RhF3 (R-3c): calculated and measured properties

### Lattice constant a
| source | value | notes |
|---|---|---|
| DFT (PBE) | 4.998 Å | calculated |
| DFT (r2SCAN) | 4.879 Å | calculated |
| DFT (PBEsol) | 4.879 Å | calculated |
| lab | 4.874 Å | VF3 type |
| lab | 4.888 Å | - |
| lab | 4.875 Å | VF3 type |

### Formation energy
| source | value | notes |
|---|---|---|
| r²SCAN+D3(BJ)-ATM | -1.809 eV/atom | calculated |
| DFT (LDA) | -1.683 eV/atom | calculated |
| r²SCAN+rVV10 | -1.833 eV/atom | calculated |
| vdW-DF | -1.893 eV/atom | calculated |
| AM05 | -1.68 eV/atom | calculated |
| PET-MAD-S 1.6 (machine-learned potential) | -1.821 eV/atom | calculated |
| RPA@r²SCAN | -1.575 eV/atom | calculated |
| DFT (r2SCAN) | -1.811 eV/atom | calculated |
| DFT (PBEsol) | -1.53 eV/atom | calculated |
| PET-MAD-S 1.6+D3(BJ) (machine-learned potential) | -1.807 eV/atom | calculated |
| lab | -143.6 kcal/mol, or -1.557 eV/atom | formation enthalpy, 298 K |

### Volume
| source | value | notes |
|---|---|---|
| RPBE | 12.75 Å³/atom | calculated |
| SevenNet-0 (machine-learned potential) | 13.02 Å³/atom | calculated |
| AM05 | 11.62 Å³/atom | calculated |
| vdW-DF | 12.44 Å³/atom | calculated |
| DFT (PBEsol) | 11.66 Å³/atom | calculated |
| PET-OMAD-S (machine-learned potential) | 11.73 Å³/atom | calculated |
| PET-MAD-S 1.6 (machine-learned potential) | 11.73 Å³/atom | calculated |
| DFT (r2SCAN) | 11.71 Å³/atom | calculated |
| r²SCAN+rVV10 | 11.42 Å³/atom | calculated |
| PET-MAD-S 1.6+D3(BJ) (machine-learned potential) | 11.57 Å³/atom | calculated |
| r²SCAN+D3(BJ)-ATM | 11.59 Å³/atom | calculated |
| DFT (LDA) | 11.02 Å³/atom | calculated |
| DFT (PBE) | 12.41 Å³/atom | calculated |
| lab | 11.64 Å³/atom | diffraction |